Computed values

crystal, space group, case, method, remark, result, lab value
hexagonal Ga2AlN2Sb, "P63mc, hexagonal", at 1 GPa, rev-vdW-DF2, -, volume 16.1 Å^3/atom, -
L10 CoPt, -, -, DFT-r2SCAN, -, net magnetic moment μ 1.22 μB per atom, net moment 1.2 μB/atom
magnetite (Fe3O4), Fd-3m, "+2% uniaxial strain along [110], other dimensions held", DFT-PBEsol, -, electronic DOS in a window of about ±0.4 eV centered on the Fermi energy 0.517 states/eV per atom; DOS spin polarization near E_F -70.04 %; largest single-site spin moment (m_max) 3.523 μB; E_strained − E_unstrained 3.070 meV/atom; uniaxial stress (tension positive) 5.163 GPa, "unstrained Fe3O4 (Fd-3m): ordered moment 4 μB (powder, for Fe, 298 K, A (tetrahedral) site, room temperature uncertain)"
monoclinic Ge2SnTe4, "C2/m, monoclinic", -2.4% biaxial strain in the (001) plane, DFT-r2SCAN, -, electronic DOS in a window of about ±0.2 eV centered on the Fermi energy 0.366 states/eV per atom; E_strained − E_unstrained 7.705 meV/atom; average in-plane stress (tensile positive) -1.649 GPa, -
orthorhombic Ti2ZnGa3, "Cmmm, orthorhombic", -1% uniaxial strain along [100], DFT-r2SCAN, -, a-axis length 3.755 angstrom; unit cell dimension b 12.12 angstrom; lattice constant c 3.982 angstrom; theoretical density 6.785 g/cm^3; mean NN distance 2.680 angstrom; minimum first-shell distance around Ti 2.682 angstrom, -
tetragonal Ru2PtNiAl4, "P4mm, tetragonal", on the lattice of Ru2CoNiAl4, DFT (LDA), -, computed energy gap 0.00 eV, -
orthorhombic RbTlAg2Te2, "Pnnm, orthorhombic", P2/m order with 75% unlike pairs, DFT-PBEsol, -, volume 30.9 Å^3/atom, -
rhombohedral Pd3Tl2SeS, "R3m, rhombohedral", -, DFT-r2SCAN, -, bulk elastic modulus 58 GPa, -
monoclinic RbMnSe2, "C2/c, monoclinic", -, DFT-r2SCAN, doubtful: it includes the strain energy of another functional's geometry, formation energy from the elements -1.01 eV/atom, -
orthorhombic WAu3, "Pmmn, orthorhombic", -0.75% uniaxial strain along [010], DFT-r2SCAN, -, computed energy gap 0.00 eV, -
TiCo4Pt, F-43m, -, EAM (force field), -, bulk elastic modulus 205 GPa, -
alpha-PbO2, Pbcn, at 8 GPa, DFT-r2SCAN, -, maximum first-shell O–neighbour separation r_max 2.232 angstrom; dilatation ΔV/V -6.448 %, -
BaS, Pm-3m, -, GLLB-SC, doubtful, hole eff. mass (directional harmonic avg.) 0.539 m_0, -
hexagonal In3AuAl3Ge2, "P-62m, hexagonal", "+2.4% biaxial strain in the (10-10) plane, other dimensions held", MS1, -, electronic DOS in a window of about ±0.2 eV centered on the Fermi energy 0.391 states/eV per atom, -
RbH3Cu2S2O10, C2/m, -, SevenNet-0 (machine-learned potential), not the ground state, formation energy from the elements -1.24 eV/atom, -
La3NbO7, Cmcm, +1.6% uniaxial strain along [010], DFT-HSE06, -, computed energy gap 4.50 eV, unstrained La3NbO7 (phase not stated): band gap 3.9 eV (powder)
FePdB2, Imma, no spin, DFT-PBEsol, -, electronic DOS in a window of about ±0.4 eV centered on the Fermi energy 0.681 states/eV per atom; E − E_FM (reference started ferromagnetic) 34.90 meV per Fe atom, -
C8H14O4, P1, at 0.5 GPa, rVV10, doubtful, hole eff. mass (directional harmonic avg.) 4.209 m_0, -
tetragonal Cu2HgSnS4, "I-42m, tetragonal", at 4 GPa, DFT-r2SCAN, -, volume 20.3 Å^3/atom, -
Al5C3N, P63mc, -, DFT (LDA), -, formation energy from the elements -0.42 eV/atom, -
beta-CuCNS, "P63mc, hexagonal", -, CHGNet 0.3.0+D3(BJ) (machine-learned potential), -, volume 16.6 Å^3/atom, CuCNS (Pbca): volume 16.53 Å³/atom (diffraction)
trigonal NiAuAgIn2, "P3m1, trigonal", -, DFT-HSE06, -, computed energy gap 0.00 eV, -
triclinic C16H8N2, "P-1, triclinic", at 1 GPa, r²SCAN+D3(BJ), -, frequency of the lowest Γ-point optical mode (negative values denote imaginary frequencies) 67.17 cm⁻¹, -
chalcopyrite CuAlTe2, -, +0.8% uniaxial strain along [100], DFT-PBEsol, -, hole eff. mass (directional harmonic avg.) 0.241 m_0; E_strained − E_unstrained 0.233 meV/atom; uniaxial stress (tension positive) 0.367 GPa, -
tetragonal Zr8W, "I4/mmm, tetragonal", -, PET-OMAD-S (machine-learned potential), -, volume 21.2 Å^3/atom, -
orthorhombic LiMnAsO, "Pmma, orthorhombic", -, BEEF-vdW, -, formation energy from the elements -1.17 eV/atom, -
cubic Laves phase ZrCo2, -, -, WC, -, electronic DOS in a window of about ±0.2 eV centered on the Fermi energy 1.256 states/eV per atom, -
rhombohedral S, "R-3, rhombohedral", +1.5% biaxial strain in the (0001) plane, PBEsol+D3, -, computed direct band gap 2.324 eV, -
Ca3HfMn2O9, P-3m1, on the lattice of Sr3HfMn2O9, rSCAN, -, hole eff. mass (directional harmonic avg.) 1.326 m_0; largest single-site spin moment (m_max) 2.740 μB, -
monoclinic AgCdAlTe3, "Cm, monoclinic", -0.8% biaxial strain in the (001) plane, evGW@r²SCAN, -, computed direct band gap 1.649 eV, -
tetragonal Sr4WSnO8, "P4/mmm, tetragonal", +3% uniaxial strain along [100], DFT-r2SCAN, -, electronic DOS in a window of about ±0.4 eV centered on the Fermi energy 0.214 states/eV per atom; E_strained − E_unstrained 8.833 meV/atom; uniaxial stress (tension positive) 6.218 GPa, -
cubic Nb2AlMo, "Fm-3m, cubic", -, DFT-HSE06, -, volume 16.6 Å^3/atom, -